| crystal | space group | functional | remark | result | measured |
|---|---|---|---|---|---|
| magnesium oxide | - | PBE | - | single-crystal elastic constant C44 141.4 GPa; Poisson's ratio ν_H in the Hill approximation 0.189; longitudinal sound speed in the polycrystalline material 9.400 km s⁻¹; polycrystalline transverse sound velocity 5.824 km s⁻¹; Θ_D (elastic) 899.0 K | C44 156.2 GPa (single crystal, ultrasonic), Poisson's ratio 0.18 (295 K, Voigt-Reuss-Hill average of measured elastic constants), longitudinal speed of sound 9.709 km/s (rock salt, 293 K, Hill average of single-crystal constants, resonance), transverse speed of sound 6.049 km/s (rock salt, 300 K, Hill average from single-crystal constants, ultrasonic pulse), Debye temperature 946 K (periclase, single crystal) |
| defect chalcopyrite cadmium thiogallate | I-4, tetragonal | PET-OMAD-S (machine-learned potential) | - | single-crystal elastic constant C44 32.28 GPa; Poisson's ratio ν_H in the Hill approximation 0.262; longitudinal sound speed in the polycrystalline material 4.147 km s⁻¹; polycrystalline transverse sound velocity 2.354 km s⁻¹; Θ_D (elastic) 277.2 K | CdGa2S4 (phase not stated): Debye temperature 373 K (80 K, calorimetric, effective value from heat capacity at the stated temperature) |
| NbRh3 | Pm-3m | PBE | - | single-crystal elastic constant C44 178.7 GPa; Poisson's ratio ν_H in the Hill approximation 0.255; longitudinal sound speed in the polycrystalline material 6.284 km s⁻¹; polycrystalline transverse sound velocity 3.602 km s⁻¹; Θ_D (elastic) 485.4 K | - |
| GeSSe | P3m1, trigonal | LDA | - | single-crystal elastic constant C44 11.34 GPa; Poisson's ratio ν_H in the Hill approximation 0.279 | - |
| Ti2MoRu | P4/mmm, tetragonal | PET-MAD-S 1.6 (machine-learned potential) | - | single-crystal elastic constant C44 51.50 GPa; Poisson's ratio ν_H in the Hill approximation 0.326; longitudinal sound speed in the polycrystalline material 5.652 km s⁻¹; polycrystalline transverse sound velocity 2.875 km s⁻¹; Θ_D (elastic) 387.1 K | - |
| CaMg2Bi2 | P-3m1, trigonal | PET-OMAD-S (machine-learned potential) | - | single-crystal elastic constant C44 25.98 GPa; Poisson's ratio ν_H in the Hill approximation 0.225; longitudinal sound speed in the polycrystalline material 3.431 km s⁻¹; polycrystalline transverse sound velocity 2.044 km s⁻¹; Θ_D (elastic) 218.1 K | - |
| RuCuAl | I4mm, tetragonal | PET-OMat-S (machine-learned potential) | - | single-crystal elastic constant C44 95.59 GPa; Poisson's ratio ν_H in the Hill approximation 0.357; longitudinal sound speed in the polycrystalline material 5.372 km s⁻¹; polycrystalline transverse sound velocity 2.535 km s⁻¹; Θ_D (elastic) 359.2 K | - |
| ZrMoN2 | P-6m2 | SevenNet-l3i5 (machine-learned potential) | - | single-crystal elastic constant C44 118.5 GPa; Poisson's ratio ν_H in the Hill approximation 0.358; longitudinal sound speed in the polycrystalline material 7.362 km s⁻¹; polycrystalline transverse sound velocity 3.462 km s⁻¹; Θ_D (elastic) 518.8 K | - |
| HgZnS2 | P3m1 | PET-MAD-S 1.6 (machine-learned potential) | - | single-crystal elastic constant C44 17.30 GPa; Poisson's ratio ν_H in the Hill approximation 0.354; longitudinal sound speed in the polycrystalline material 3.853 km s⁻¹; polycrystalline transverse sound velocity 1.832 km s⁻¹; Θ_D (elastic) 216.9 K | - |
| defect chalcopyrite cadmium gallium selenide | I-4, tetragonal | PET-OMAD-S (machine-learned potential) | - | single-crystal elastic constant C44 28.68 GPa; Poisson's ratio ν_H in the Hill approximation 0.263; longitudinal sound speed in the polycrystalline material 3.410 km s⁻¹; polycrystalline transverse sound velocity 1.933 km s⁻¹; Θ_D (elastic) 218.0 K | - |
| Ag2CuSn | I-4m2 | PET-MAD-S 1.6 (machine-learned potential) | doubtful: it relaxed to a cell whose proportions differ from the given one's by over 8% | single-crystal elastic constant C44 30.32 GPa; Poisson's ratio ν_H in the Hill approximation 0.420; longitudinal sound speed in the polycrystalline material 3.436 km s⁻¹; polycrystalline transverse sound velocity 1.276 km s⁻¹; Θ_D (elastic) 166.7 K | - |
| B2AlP2Sb | P3m1, trigonal | PET-OMAD-S (machine-learned potential) | - | single-crystal elastic constant C44 56.70 GPa; Poisson's ratio ν_H in the Hill approximation 0.255; empirically predicted hardness H_V 9.309 GPa; longitudinal sound speed in the polycrystalline material 6.938 km s⁻¹; polycrystalline transverse sound velocity 3.978 km s⁻¹; Θ_D (elastic) 516.8 K | - |